Simulation summary

HSE predicts that KBa6CaBi3Te3 (R3) has a computed direct gap Eg^dir of 1.70 eV and a computed SOC-corrected band gap of 1.22 eV.

r2SCAN+U predicts that calcium vanadium oxide (Ca₅V₃O₁₃) (No. 2) has a volume per atom of 14 A^3/atom.

r2SCAN+rVV10 predicts that the neutral Ag vacancy in Ag₃SbSe₄ (No. 121) has a vacancy-induced change in total magnetic moment of 0.00 μB.

r2SCAN+rVV10 gives actinium palladium iodide (Ac₆PdI₁₀) (No. 2) an enthalpy of formation of -1.5 eV per atom.

As measured, La2TeO6 (P212121) has an optical gap of 4.3 eV (roughly, at an unstated temperature, from a diffuse-reflectance Tauc plot, on a powder). HSE gives lanthanum orthotellurate (No. 19) a computed direct gap Eg^dir of 5.09 eV and a computed SOC-corrected band gap of 5.01 eV.

r2SCAN+rVV10 gives CaGeAs (No. 11) an enthalpy of formation of -0.8 eV per atom.

r²SCAN gives AlMgLiTeO₆ (No. 146) a computed electronic band gap of 4.2 eV.

GGA-PBEsol predicts that LaZr4C2N3 (R-3m) has an enthalpy of formation of -1.4 eV per atom.